First-principles data

V2AgO6 in P-1, (100) surface, 6.9 Å film / GGA-PBEsol (remark: doubtful) / largest on-site spin moment: 0.208 μB
Ca3Gd4O9 in R3, Lu dopant on a Ca site (Lu_Ca) (site 2 of 3), 1 of 6 replaced / r²SCAN / largest on-site spin moment: 6.935 μB
Na2CrF4 in P2_1/c / PBEsol+SOC / largest on-site spin moment: 3.642 μB / maximum on-site orbital magnetic moment (absolute value): 0.016 μB
MnPtF6 in R-3, (10-10) surface, 6.0 Å film / r²SCAN+rVV10 (remark: not the ground state) / largest on-site spin moment: 4.051 μB
Na5RuO4 in C2/m / GGA-PBEsol / largest on-site spin moment: 2.100 μB
SrNi2ZnF8(010) slab in Cmmm, t_film = 10.5 Å / HSEsol / largest on-site spin moment: 1.797 μB
monoclinic manganese metagermanate / r²SCAN (remark: not the ground state) / largest on-site spin moment: 4.376 μB [observed: ordered moment 4.29 μB (for Mn, 4 K, neutron powder diffraction)]
MgMoF6 in C2/m, sheet, 2L / r²SCAN+D3(BJ) / largest on-site spin moment: 1.263 μB
zircon-type EuCrO4(110) slab, t_film = 5.2 Å / GGA-PBEsol / largest on-site spin moment: 6.453 μB
Mg2MnIBr5 in Cm / DD-RSH-CAM / largest on-site spin moment: 4.745 μB
Ge2OF4 in Cc, neutral F vacancy (V_F) (site 1 of 4), 28-site supercell / DFT-LDA (remark: doubtful: differences from other cells or methods may come from unequal k-meshes, smearings or other settings) / largest on-site spin moment: 0.329 μB
MnBeSe2 in P-4m2 / HSE03 / largest on-site spin moment: 4.484 μB